Calculated properties

Formula & Space group & Case & Method & Remark & Result & expt. \\
\hline
AcBr$_2$I & Cmcm & - & HSE06 & - & theoretical band gap 3.8 eV & - \\
BaSrSi & Pnma & - & PET-OMat-S+D3(BJ) (machine-learned potential) & - & lowest optical phonon frequency at Γ (imaginary shown as negative) 51.93 1/cm & - \\
Ca$_2$IrPt$_3$Al$_4$ & C222 & Si atom occupying an Al lattice site (site 1 of 3), 1 in 12 & SOGGA11 & - & DOS near E$_F$ (about ±0.4 eV) 0.409 states/eV per atom & - \\
ordered Ba$_{0.25}$Ca$_{0.75}$Se & P4/mmm & - & PBEsol & - & reciprocal of the direction-averaged inverse hole effective mass 0.391 m0; polycrystalline shear modulus in the Voigt-Reuss-Hill approximation 29.14 GPa; Hill Young's modulus E$_H$ 72.55 GPa; C$_{11}$ 83.05 GPa; C$_{12}$ 41.38 GPa & - \\
LuOF & R-3m & - & SevenNet-l3i5 (machine-learned potential) & - & average volume per atom 12 Å3/atom & - \\
ordered LaNiGe$_{0.5}$Si$_{0.5}$ & P4mm & Zn atom occupying a Si lattice site, 1 in 4 & BEEF-vdW & - & ΔE$_{sub}$ 0.9 eV & - \\
Na$_{16}$Ba$_6$N & Im-3m & neutral interstitial Ba, 46-atom cell & LDA & - & DOS near E$_F$ (about ±0.4 eV) 0.770 states/eV per atom & - \\
Ag$_2$ZnSnS$_4$ & I-42m & As atom occupying a Sn lattice site, 1 in 4 & r²SCAN & - & ΔE$_{sub}$ 1.9 eV & - \\
In$_2$AlAs$_3$ & Imm2 & - & LDA & doubtful: it includes the strain energy of another functional's geometry & ΔE$_f$ -0.3 eV per atom & - \\
LaCoGe$_2$ & - & (001)-oriented slab, about 8 Å thick & PBEsol & - & a-axis lattice constant 4.257 angstrom; lattice parameter b 16.68 angstrom; average nearest-neighbour interatomic distance 2.529 angstrom; thickness between the outermost atoms 6.451 angstrom & - \\
Sc$_3$AlTe$_6$ & R-3 & - & PBEsol & - & bulk modulus B$_0$ 39 GPa & - \\
Mg$_2$GeO$_4$ & Pbam & - & rigid-ion Morse (force field) & without LO-TO splitting & highest Γ-point phonon frequency 858 1/cm & Mg2GeO4 (Fd-3m): highest zone-centre phonon = 777 cm⁻¹ (powder, Raman) \\
barium manganese rhodium phosphide (BaMnRhP2) & I-4m2 & (100) slab, 5.9 Å thin film & PBEsol & - & magnetic moment per atom 0.4 μ_B/atom & - \\
RbSrCl2Br & P4/mbm & - & HSE06 & - & theoretical band gap 5.9 eV & - \\
VPO$_5$ & P4/nmm & - & PBEsol & - & bulk modulus B$_0$ 56 GPa & - \\
In$_3$NAsSb & Imm2 & Cd atom occupying an In lattice site (site 1 of 3), 1 in 15 & PBEsol & doubtful: it relaxed to a cell whose proportions differ from the given one's by over 8% & ΔE$_{sub}$ -0.2 eV & - \\
Ga$_2$S$_3$ & Cmc2$_1$ & freestanding sheet, 2 layers & r2SCAN+D3(BJ) & doubtful & average electron effective mass 0.43 m0 & - \\
AlIr$_2$HfSr(100) surface & I-4m2 & 17.0 Å film & r²SCAN & - & surface energy σ 1.5 J m-2 & - \\
K$_2$CdN$_{12}$ & C2/m & neutral missing K atom, 45-atom cell & r²SCAN & doubtful & total magnetic moment per cell 0.998 μB & - \\
Ba$_5$Ag$_3$ & Fmmm & Cu atom occupying an Ag lattice site (10-fold site), 1 in 12 & MACE-MPA-0 (machine-learned potential) & - & ΔE$_{sub}$ 0.8 eV & - \\
PbAl$_2$TiO$_6$(001) slab & C2/c & 11.1 Å film & HSEsol+SOC & - & theoretical min. direct gap 3.943 eV & - \\
Nb$_4$VIr$_5$ & P4/mmm & - & PET-MAD-S 1.6 (machine-learned potential) & - & bulk modulus B$_0$ 239 GPa & - \\
MgHg$_2$Zn$_3$Te$_6$ & P3m1 & Al atom occupying a Hg lattice site (site 2 of 2), 1 in 8 & PBEsol+D3 & - & theoretical widest DOS gap near the Fermi level E$_F$ 0.433 eV; theoretical E$_{gap}$ (HOMO-LUMO) 0.000 eV & - \\
Cd$_3$Hg$_3$SeTe$_5$ & Pmm2 & neutral antisite Se on the Hg sublattice (site 2 of 3), 24-atom cell & TPSSh & - & theoretical widest DOS gap near the Fermi level E$_F$ 0.960 eV; theoretical E$_{gap}$ (HOMO-LUMO) 0.960 eV & - \\
NaSbSe$_2$ & C2/m & - & HSE06+BSE & - & optical transition energy (median) 3.061 eV & - \\
spinel Ni$_2$GeO$_4$ & - & Li atom occupying a Ge lattice site, 1 in 4 & HSE06 & - & theoretical widest DOS gap near the Fermi level E$_F$ 1.735 eV; theoretical E$_{gap}$ (HOMO-LUMO) 0.000 eV; total magnetic moment per cell 13 μB; maximum local spin moment 1.697 μB & - \\
MgLu$_2$TiO$_6$(11-20) slab & R-3 & 5.4 Å film & HISS & - & IP 7.8 eV & - \\
Fe$_3$Ir$_8$ & - & (100)-oriented slab, about 8 Å thick ({510} on the underlying cubic axes), with Co for the outermost Ir & PBEsol & - & magnetic moment per atom 0.9 μ_B/atom & - \\
ordered AlAs$_{0.25}$P$_{0.75}$ & Pm-3m & - & LDA & - & polycrystalline shear wave velocity 3.688 km/s; elastic Debye temperature θ$_D$ 484.8 K & - \\
BaPtPdAl$_2$(110) slab & Cmme & 8.9 Å film & HISS & - & E$_{vac}$ − E$_F$ 3.2 eV & - \\
MgScS$_2$ & R-3m & - & PET-MAD-S 1.6 (machine-learned potential) & - & lowest optical phonon frequency at Γ (imaginary shown as negative) 206.3 1/cm & - \\
V3GaN & Cmcm & - & PBEsol+DMFT & - & theoretical band gap 0.0 eV & - \\